Q: What does DFT (r2SCAN) give for NbLi3S3Te (space group R3m) ((0001) biaxial strain, ε = +1%)?
A: The average volume per atom is 29.8 Å^3/atom.

Task: estimate the HISS result for lutetium monotelluride (space group P4/nmm).
Answer: average volume per atom 27.1 Å^3/atom
As measured, LuTe (Fm-3m) has a volume of 26.48 Å³/atom (diffraction).

Task: estimate the hybrid DFT (HSE06) result for ordered Cu2ZnSi0.5Ge0.5Se2.5S1.5 (space group P1).
Answer: average volume per atom 20.6 Å^3/atom

Q: What does DFT (r2SCAN) give for Nb2TaSb3 (space group I41md)?
A: The average volume per atom is 21.2 Å^3/atom.